Crystal	Space group	System	Functional	Result	expt.
BeK₄P₂	R3̄m, No. 166	-	PBEsol+D3(BJ)	volume 29.4 Å³/atom	volume 32.36 Å³/atom (diffraction)
HfNb5Au2	P-4m2	-	r2SCAN+rVV10	volume 18.0 Å³/atom	-
Sn₃S₂Se₄	Cm, No. 8	(001) plane strained biaxially by +1.5%	r2SCAN+D3(BJ)	lattice constant a 14.13 Å; lattice constant b 3.828 Å; lattice constant c 8.872 Å; density 5.289 g/cm³; mean distance to the nearest neighbour 2.639 Å; shortest distance from S to its first shell of neighbours 2.574 Å	-
SrGeP₂	I4̄2d, No. 122	-	DSH	calculated smallest direct gap 2.113 eV	-